Computed values

Calculations on NbVO$_5$(010) surface (space group Cm) (slab thickness = 9.2 Å) with DFT (PBE) yield an electron affinity χ of 4.82 eV.

With DFT (PBE), we obtain for CdPbSSe(11-20) surface (space group R3m) (slab thickness = 4.1 Å) an electron affinity χ of 3.11 eV.

Calculations on the (11-20) surface of Mg2AsI (space group R3m) (4.4 Å film) with HSE06@PBE yield an electron affinity χ of 3.10 eV.

With DFT (PBEsol), we obtain for the (10-10) surface of wurtzite CdS (space group P63mc) (7.2 Å film) an electron affinity χ of 4.37 eV. When CdS (P63mc) is measured, the electron affinity is 4.5 eV (n-type).

With revTPSS, we obtain for titanium orthosilicate(100) surface (space group Cmmm) (slab thickness = 15.6 Å) an electron affinity χ of 6.46 eV.

With SCAN, we obtain for zinc-blende gallium monoarsenide(110) surface (space group F-43m) (slab thickness = 10.0 Å) an electron affinity χ of 4.13 eV. Measurements on it find an electron affinity of 4.13 eV (single crystal, (110) face, 298 K, cleaved surface, from ionisation energy minus band gap).

With HSE06+D3(BJ), we obtain for a nanosheet of BiSbOS$_2$ (remark: doubtful) an electron affinity χ of 2.83 eV.

With r2SCAN+D4, we obtain for α-aluminum(III) oxide(0001) surface (slab thickness = 8.7 Å) an electron affinity χ of 1.36 eV. Experimentally, Al2O3 (phase not stated) has an electron affinity of 1 eV.

With DFT (PBE), we obtain for the (111) surface of SrH2 (space group Fm-3m) (13.5 Å film) an electron affinity χ of 2.64 eV.

Calculations on 3C-gallium monophosphide(110) surface (slab thickness = 15.6 Å) with DFT (PBEsol) yield an electron affinity χ of 4.30 eV. In experiments on it, the electron affinity is 3.74 eV ((110) face, photoemission ionisation energy less the band gap).

Calculations on a nanosheet of HfPtS$_4$ (space group P2/m) (2L) with hybrid DFT (HSE06) (remark: doubtful: the cells may differ in a second way, such as a distortion that only some of them made, so their differences needn't come from the stated change) yield an electron affinity χ of 4.91 eV.

With HSEsol, we obtain for a slab model of the (110) surface of caesium iodide (~11 Å thick, outermost Cs replaced by Tl) an electron affinity χ of 2.87 eV.

Calculations on a sheet of Sb2Se3 (space group Pnma) (4 layers) with r2SCAN+D3(BJ)-ATM yield an electron affinity χ of 4.17 eV. Measurements on Sb2Se3 (Pnma) find an electron affinity of 4.15 eV.

With HSE06@PBE, we obtain for α-quartz germanium(IV) oxide(0001) surface (slab thickness = 7.6 Å) an electron affinity χ of 5.06 eV.

With rVV10, we obtain for a nanosheet of Ge$_2$SSe (space group P2$_1$/m) (4L) an electron affinity χ of 3.77 eV.

With r2SCAN+D3(BJ), we obtain for a nanosheet of ε-gallium monoselenide (2L) an electron affinity χ of 3.73 eV. Experimentally, GaSe (phase not stated) has an electron affinity of 3.35 eV.

Calculations on lonsdaleite-type elemental tin(10-10) surface (11.9 Å thick hydrogen-passivated film) with DFT (r2SCAN) yield an electron affinity χ of 3.97 eV.

With r2SCAN+rVV10, we obtain for thallium indium selenide(101) surface (space group I4/mcm) (slab thickness = 5.1 Å) an electron affinity χ of 3.42 eV.

Calculations on In$_2$AlPAs$_2$(010) surface (space group Cm) (slab thickness = 6.2 Å) with DFT (PBE) yield an electron affinity χ of 4.50 eV.

With PBE+D3, we obtain for Hg$_2$SeTe(11-20) surface (space group R3m) (slab thickness = 9.0 Å) an electron affinity χ of 4.07 eV.

Calculations on the (11-20) surface of MgZn4S4Se (space group R3m) (7.7 Å film) with DFT (PBEsol) yield an electron affinity χ of 3.55 eV.

Calculations on a C-for-N substitution in a sheet of boron nitride (25% C-doped) with HSE06@PBE yield an electron affinity χ of 4.64 eV.

With PBE+D3, we obtain for wurtzite tin monocarbide(10-10) surface (15.4 Å thick hydrogen-passivated film) an electron affinity χ of 2.92 eV.

With PBE+D3, we obtain for CuPt-ordered GaAlAs$_2$(11-20) surface (slab thickness = 8.1 Å) an electron affinity χ of 4.07 eV.

Calculations on the (11-20) surface of CdHgSSe (space group R3m) (6.5 Å film) with DFT (PBE) yield an electron affinity χ of 4.45 eV.

Calculations on a neutral Pb vacancy in a sheet of PbGeS3 (20-atom cell) with DFT (r2SCAN) (remark: doubtful) yield an electron affinity χ of 5.44 eV.

With DFT-LDA, we obtain for a nanosheet of orthorhombic germanium(II) selenide (2L) an electron affinity χ of 3.74 eV. In experiments on GeSe (Pnma), the electron affinity is 4.27 eV (ionisation energy less the band gap).

Calculations on t-zirconium(IV) oxide(100) surface (slab thickness = 7.2 Å) with DFT (PBEsol) yield an electron affinity χ of 2.47 eV. When ZrO2 (phase not stated) is measured, the electron affinity is 2.5 eV.

Calculations on a nanosheet of 2H-tungsten(IV) sulfide (space group P6$_3$/mmc) (1-layer) with r2SCAN+rVV10 yield an electron affinity χ of 3.88 eV. Measurements on WS2 (R3m) find an electron affinity of 3.62 eV (film, 1 layer, inverse photoemission with UPS).

With HSE06@PBE, we obtain for a slab model of the (11-20) surface of CdHgTe$_2$ (roughly 7 Å in thickness, a {110} face of the cubic parent, outermost tellurium substituted with selenium) an electron affinity χ of 4.58 eV.

With DFT (r2SCAN), we obtain for a slab model of the (11-20) surface of InGaNAs (slab thickness of about 7 Å, surface indexed in the ordered cell) an electron affinity χ of 4.53 eV.

Calculations on a slab model of the (110) surface of aluminum monophosphide (approximately 12 Å thick) with DFT (PBEsol) yield an electron affinity χ of 4.60 eV.